* Si$_{3}$C$_{2}$Ge(100) slab in Imm2, no. 44, t$_{film}$ = 6.5 Å: GGA-PBE computed band-gap energy 0.37 eV
* Ti$_{5}$CN$_{4}$ in C2/m, no. 12: DFT-LDA electronic DOS in a window of about ±0.4 eV centered on the Fermi energy 0.339 states/eV per atom
* cubic strontium titanate in Pm$\bar{3}$m, no. 221, point defect V$_\text{Sr}^{0}$, simulation box of 40 atoms: GGA-PBE maximum local spin moment 0.001 μB
* orthorhombic perovskite strontium zirconate(100) slab in Pnma, no. 62, t$_{film}$ = 8.8 Å: GGA-PBE ionization energy 5.75 eV
* Lu$_{2}$Pd$_{2}$In, (100) slab, film thickness ~8 Å, plane indexed on the ordered lattice, Hf replacing the outermost Lu atoms: DFT-LDA electron work function 4.24 eV
* ferroelectric orthorhombic hafnium oxide(010) slab, t$_{film}$ = 15.2 Å: DFT-LDA EA 3.96 eV; vs lab value: HfO2 (phase not stated): electron affinity = 2.5 eV
* Hf2TaWC3 in R3m, Sc substituting for Ta, 1 in 4: GGA-PBE substitutional energy -0.08 eV
* PbAs$_{2}$Se$_{2}$Te$_{2}$ in R$\bar{3}$m, no. 166, nanosheet, layer count 2: rVV10 average nearest-neighbor distance 2.913 angstrom, vertical distance between the top and bottom atoms 23.89 angstrom, mean interlayer d-spacing 13.46 angstrom
* Cd$_{8}$TeS$_{3}$Se$_{4}$ in R3m, no. 160: Stillinger-Weber (force field) C$_{44}$ 30.05 GPa, maximum zone-centre phonon frequency ω$_{max}$ of the modelled cell 353.9 cm-1, enthalpy of mixing ΔH$_{mix}$ from the R3m end members Cd$_{2}$SSe and Cd$_{2}$TeSe 8.579 meV per atom, Poisson's ratio (Voigt–Reuss–Hill average) 0.253, polycrystalline longitudinal sound velocity 4.232 km s⁻¹, transverse wave speed c$_{T}$ in a polycrystalline solid 2.435 km s⁻¹
* C54 titanium disilicide(001) slab, t$_{film}$ = 4.3 Å: RPBE (remark: doubtful: it includes the strain energy of another functional's geometry) surface energy σ 1.67 J m⁻²
* Bi3Te2S in P-3m1, O substituting for S, 1 in 6: MACE-MPA-0 (machine-learned potential) (remark: doubtful: it includes the strain energy of another functional's geometry) substitutional energy -1.04 eV
* Ta2WMoN4 in Cm, (010) surface, 4.6 Å film: BLYP (remark: doubtful: it includes the strain energy of another functional's geometry) surface energy σ 0.87 J m⁻²
* HfSiC$_{2}$ in P3m1, no. 156: r²SCAN cell volume per atom 13.1 A^3/atom
* indium phosphide(110) slab, t$_{film}$ = 12.4 Å: PBE0@PBE ionization energy 5.91 eV; vs lab value: ionisation energy = 5.85 eV ((110) face, photoemission)
* gallium(II) sulfide in R$\bar{3}$m, no. 166, nanosheet, layer count 2: rev-vdW-DF2 EA 4.16 eV
* TaSnSe$_{4}$ in P2/m, no. 10: rev-vdW-DF2 formation energy -0.54 eV atom⁻¹
* Sc$_{3}$Zr$_{3}$FeTe$_{2}$ in Amm2, no. 38: GGA-PBEsol electronic DOS in a window of about ±0.4 eV centered on the Fermi energy 1.022 states/eV per atom
* wurtzite cadmium sulfide: DFT-LDA cell volume per atom 24.2 A^3/atom; vs lab value: volume = 25.12 Å³/atom (diffraction)
* HfZr$_{2}$CN$_{2}$ in Immm, no. 71: PET-MAD-S 1.6 (machine-learned potential) formation energy -1.73 eV atom⁻¹
* Ge3Si in P3m1, (11-20) surface, 4.0 Å film, hydrogen-capped: GGA-PBE EA 2.86 eV
* niobium diarsenide(100) slab in C2/m, no. 12, t$_{film}$ = 8.1 Å: GGA-PBEsol surface energy σ 1.62 J m⁻²
* platinum dibismuthide in I4/mmm, no. 139: PET-MAD-S 1.6 (machine-learned potential) Hill shear modulus 5.19 GPa, polycrystalline Young's modulus (Hill) 14.96 GPa, C$_{11}$ 74.55 GPa, C$_{12}$ 51.81 GPa, C$_{13}$ 26.09 GPa, C$_{33}$ 50.19 GPa
* Ni$_{3}$Fe, (111) slab, roughly 8 Å in thickness, outermost Ni sites occupied by Pd: GGA-PBEsol (remark: doubtful) magnetic moment per atom 0.17 μB/atom
* TiZrCN in P4/mmm, no. 123, point defect V$_\text{Ti}^{0}$, supercell size: 32 atoms, reference: pure elements: DFT-LDA (remark: doubtful: it includes the strain energy of another functional's geometry) E$_{form}$ 4.96 eV